Simulation summary

When TlMnSbS3 in P2_1/m, no. 11 is calculated with HSE06, the calculated E_gap is 1.9 eV.
When Ni5Zn2Al in I4/mmm, no. 139 is calculated with r²SCAN, the volume is 11 Å3/atom.
We ran r²SCAN on Rb2Mg(CO3)2 in R-3m, no. 166 and found that its average electron effective mass is 1.40 m₀.
We ran r²SCAN on LaNpO2S in P3m1, no. 156 and found that its energy above the convex hull is 5 meV per atom, its cohesive energy of the solid is 6.69 eV atom⁻¹, its theoretical density is 7.68 g/cm³ and its spin-orbit-corrected formation energy per atom is -3.266 eV atom⁻¹.
When Tl3PmHo2Se6 in C2/m, no. 12 is calculated with r2SCAN+rVV10 shifted to the HSE06 gap (remark: 4f levels left out), the calculated absorption onset relative to the band gap is 1.07 eV, the photon energy at which the direct absorption coefficient reaches 10 μm⁻¹ is 3.41 eV, the linear absorption coefficient (direct transitions, 589 nm) is 0.00 per μm and the ideal solar conversion efficiency of a 0.5 micron thick PV cell without phonon-assisted absorption is 4.5 %.
We ran r²SCAN on Co2ZnGa in I4/mmm, no. 139 and found that its elastic constant C11 is 272 GPa, its elastic constant C12 is 37.8 GPa, its elastic constant C13 is 117 GPa, its elastic constant C33 is 194 GPa, its elastic constant C44 is 134 GPa and its elastic constant C66 is 63.6 GPa.
When ZrV4Mo in F-43m, no. 216 is calculated with r²SCAN, the elastic constant C11 is 205 GPa, the elastic constant C12 is 172 GPa and the elastic constant C44 is 30.2 GPa.
We ran r2SCAN shifted to the HSE06 gap on WMn2P12 in C2/c and found that its n∞ is 4.15, its electronic dielectric constant is 17.2, its refractive index at a wavelength of 589 nm is 4.78, its long-wavelength birefringence is 0.082, its birefringence at 589 nm is 0.316 and its photon energy at which the direct absorption coefficient reaches 1 μm⁻¹ is 1.07 eV.
When Tc8N in P-3m1 is calculated with r²SCAN, the average Bader volume of Tc is 14.1 Å^3 and the average Bader volume of N is 7.5 Å^3.
When LaRuGeF in P4/nmm, no. 129 is calculated with r²SCAN, the elastic constant C11 is 203 GPa, the elastic constant C12 is 75.6 GPa, the elastic constant C13 is 77.0 GPa, the elastic constant C33 is 120 GPa, the elastic constant C44 is 52.0 GPa and the elastic constant C66 is 66.8 GPa.
We ran r²SCAN on Ti4SnPN2 in P-6m2, no. 187 and found that its EFG tensor eigenvalue Vzz for Sn is -27.0 ×10²¹ V/m², its ηQ(Sn) is 0.00, its EFG tensor eigenvalue Vzz for P is -2.76 ×10²¹ V/m², its ηQ(P) is 0.00, its EFG tensor eigenvalue Vzz for N is -0.06 ×10²¹ V/m² and its ηQ(N) is 0.00.
We ran HSE06 on BiCrBO5 in C2/c, no. 15 and found that its calculated smallest direct gap is 0.56 eV.
We ran r²SCAN on BaTiRhP2 in I-4m2 and found that its elastic constant C11 is 133 GPa, its elastic constant C12 is 67.2 GPa, its elastic constant C13 is 54.5 GPa, its elastic constant C33 is 108 GPa, its elastic constant C44 is 34.8 GPa and its elastic constant C66 is 42.7 GPa.
We ran r2SCAN+rVV10 on C16H20O3S in Cc, no. 9 and found that its Bader partial charge averaged over C sites is 0.01 e, its Bader partial charge averaged over H sites is 0.06 e, its Bader partial charge averaged over O sites is -1.33 e and its Bader partial charge averaged over S sites is 2.57 e.
We ran r2SCAN+rVV10 on BaH2Cl4 in Fddd and found that its EFG tensor eigenvalue Vzz for Ba is 3.54 ×10²¹ V/m², its ηQ(Ba) is 0.58, its absolute value of eQV_zz/h at the barium nucleus is 20.2 MHz, its highest NQR transition frequency for Ba is 10.6 MHz, its EFG tensor eigenvalue Vzz for H is 0.63 ×10²¹ V/m² and its ηQ(H) is 0.01.
When Sr2Co2CP2 in C2/m, no. 12 is calculated with r²SCAN, the closest Co–C contact distance is 1.74 angstrom, the closest Co–P contact distance is 2.25 angstrom and the closest Sr–C contact distance is 2.75 angstrom.
We ran r²SCAN on Ca3Ga3Al2 in Cmcm and found that its ε2^inter(0.5 eV) is 33, its ε2^inter(0.75 eV) is 24, its ε2^inter(1 eV) is 26, its ε2^inter(1.25 eV) is 28, its ε2^inter(1.5 eV) is 29 and its ε2^inter(2 eV) is 25.
When ScTi3Ni4 in R-3m, no. 166 is calculated with r²SCAN, the real relative permittivity (n² − k²) at 633 nm is 2.2 and the imaginary part of the relative permittivity at 633 nm is 13.
We ran r²SCAN on Y2Ru2Al in Immm, no. 71 and found that its color coordinate L* is 76, its CIE a* is 2, its b* coordinate in CIELAB colour space is -2 and its CIELAB chroma C* is 3.
We ran r²SCAN on BaAu3 in Pmmm, no. 47 and found that its ħω_p is 4.75 eV, its rms band velocity at the Fermi level is 9.93 ×10⁵ m/s, its ρλ is 22.3 ×10⁻¹⁶ Ω m², its plasma frequency along the direction where it is lowest is 2.95 eV, its maximum plasma energy ħω_p is 5.48 eV and its product of resistivity and electron mean free path along the most favourable axis is 16.5 ×10⁻¹⁶ Ω m².
We ran r²SCAN on Fe2Ir in C2/m, no. 12 and found that its volume is 13 Å3/atom.
When Sr2MgAg4Ge3 in P-4m2, no. 115 is calculated with r²SCAN, the bulk modulus B is 62 GPa.
When CuSc5S4 in C2/m, no. 12 is calculated with r²SCAN, the elastic constant C44 is 50.6 GPa, the elastic constant C55 is 60.4 GPa, the elastic constant C66 is 83.5 GPa, the elastic constant C15 is -7.9 GPa, the elastic constant C25 is -20.9 GPa and the elastic constant C35 is 21.3 GPa.
We ran r2SCAN+rVV10 on Y6Ir2AuTe3 in C2/m, no. 12 and found that its Y 4d orbital occupancy per atom is 2.0, its yttrium 4d band centre (filled states only, Fermi level at zero) is -2.72 eV, its Ir 5d orbital occupancy per atom is 8.2, its iridium 5d band centre (filled states only, Fermi level at zero) is -2.54 eV, its Au 5d orbital occupancy per atom is 9.6 and its gold 5d band centre (filled states only, Fermi level at zero) is -5.28 eV.
Experiment gives LaZn5 (P6/mmm) a volume of 18.36 Å³/atom (296 K, diffraction). We ran r²SCAN on LaZn5 in P6/mmm, no. 191 and found that its volume is 18 Å3/atom.
We ran r²SCAN on Ca2Mg12Au7 in P-6, no. 174 and found that its volume is 21 Å3/atom.
When Ba5LaS6 in C2/m, no. 12 is calculated with r2SCAN+rVV10, the elastic constant C44 is 40.5 GPa, the elastic constant C55 is 40.4 GPa, the elastic constant C66 is 30.1 GPa, the elastic constant C15 is -14.1 GPa, the elastic constant C25 is 15.0 GPa and the elastic constant C35 is 0.3 GPa.
When La3PtGe3 in C2/m, no. 12 is calculated with r²SCAN, the Ge 4s orbital occupancy per atom is 1.3, the germanium 4s band centre (filled states only, Fermi level at zero) is -8.59 eV, the Ge 4p orbital occupancy per atom is 2.8 and the germanium 4p band centre (filled states only, Fermi level at zero) is -2.53 eV.
We ran r2SCAN+rVV10 on Rb4TlCl5 in I4/m, no. 87 and found that its n-type DOS effective mass is 5.6 m₀, its effective density of states in the conduction band at room temperature is 3.3e+20 cm^-3, its energy separation to the next conduction band is 0.39 eV, its effective mass of a hole (m*h) is 1.3 m₀, its hole density-of-states effective mass is 5.7 m₀ and its valence band effective density of states Nv at room temperature is 3.4e+20 cm^-3.
We ran r²SCAN on ScZrTiIn in P4/nmm, no. 129 and found that its absolute value of eQV_zz/h at the zirconium nucleus is 10.1 MHz, its highest NQR transition frequency for Zr is 3.01 MHz, its EFG tensor eigenvalue Vzz for Ti is 0.56 ×10²¹ V/m², its ηQ(Ti) is 0.31, its absolute value of eQV_zz/h at the titanium nucleus is 3.35 MHz and its highest NQR transition frequency for Ti is 0.710 MHz.
We ran HSE06 on KNaPuSe3 in P2_1/m, no. 11 and found that its calculated smallest direct gap is 1.23 eV.
We ran r²SCAN on Tm2Ru3Ge5 in Ibam and found that its volume is 17 Å3/atom.